First-principles data

Q: What does PBEsol give for monoclinic Ti$_3$SiO$_8$ (C2/m)?
A: The volume per atom is 9.8 Å³/atom.

Q: What does PBE give for orthorhombic Zn$_3$PSb (Pmm2)?
A: The volume per atom is 21.9 Å³/atom.

Q: What does PET-OMat-S (machine-learned potential) give for monoclinic Cd$_4$ZnHgTe$_6$ (Pm) (+1.5% [010] uniaxial strain)?
A: The volume per atom is 35.4 Å³/atom.

Q: What does PET-OMat-S (machine-learned potential) give for CrFe3 (P4/mmm)?
A: The volume per atom is 11.4 Å³/atom.

Q: What does r2SCAN give for Ta6Mo (C2/m) (+3% uniaxial strain along [010])?
A: The volume per atom is 17.8 Å³/atom.

Task: estimate the PBE result for orthorhombic Ti$_2$N$_2$S (Cmc2$_1$).
Answer: volume per atom 18.4 Å³/atom

Q: What does LDA give for monoclinic RuCoNi$_2$ (C2/m)?
A: The volume per atom is 10.8 Å³/atom.

Task: estimate the PBEsol result for ScTiO3 (Pm-3m) (at 4 GPa).
Answer: volume per atom 10.8 Å³/atom

Q: What does PW91 give for ZrTiN2 (P-6m2)?
A: The volume per atom is 10.8 Å³/atom.

Q: What does PBE give for Li7Au2N3 (R-3m)?
A: The volume per atom is 11.8 Å³/atom.

Q: What does PBEsol give for orthorhombic TlGaPAs (P222$_1$)?
A: The volume per atom is 24.8 Å³/atom.

Q: What does MACE-MPA-0 (machine-learned potential) give for trigonal Hf$_3$Ta$_3$Al$_2$C$_4$ (P3m1)?
A: The volume per atom is 14.2 Å³/atom.

Q: What does PET-OMAD-S (machine-learned potential) give for rhombohedral VNbCB (R3m)?
A: The volume per atom is 10.3 Å³/atom.

Q: What does PBEsol give for W5Ge3 (P63/mcm) (+1% biaxial strain in the (10-10) plane)?
A: The volume per atom is 15.3 Å³/atom.

Experimentally, unstrained LaAlO3 (Pm-3m) has a volume of 11.11 Å³/atom (diffraction).
Task: estimate the PBEsol result for cubic LaAlO3 (Pm-3m) (+2.4% biaxial strain in the (001) plane).
Answer: volume per atom 11.1 Å³/atom

Task: estimate the PBE result for orthorhombic Pb$_3$Zr$_2$TiO$_9$ (Amm2) (at p = 2 GPa).
Answer: volume per atom 14.1 Å³/atom

Q: What does PBE give for tetragonal K$_2$ZrMoO$_6$ (P4/mmm) (at p = 6 GPa)?
A: The volume per atom is 13.1 Å³/atom.

Task: estimate the PBE+U result for tetragonal Rb$_5$Fe$_3$O$_6$ (I$\bar{4}$2d).
Answer: volume per atom 20.8 Å³/atom

Q: What does r2SCAN+rVV10 give for tetragonal BaPbSn$_2$O$_6$ (P4/mmm)?
A: The volume per atom is 13.7 Å³/atom.

Q: What does PBE give for orthorhombic GeSnO$_4$ (Cmmm)?
A: The volume per atom is 11.2 Å³/atom.

Task: estimate the PBEsol result for SiSnO4 (Cmmm).
Answer: volume per atom 10.0 Å³/atom

Q: What does PBE+D3(BJ) give for TaWSe4 (P-6m2)?
A: The volume per atom is 20.6 Å³/atom.

Task: estimate the PBE+U result for monoclinic KLi$_7$Ni$_2$O$_6$ (C2/m).
Answer: volume per atom 11.3 Å³/atom

Task: estimate the MACE-MPA-0 (machine-learned potential) result for orthorhombic RuMoSi$_4$ (Cmme).
Answer: volume per atom 13.1 Å³/atom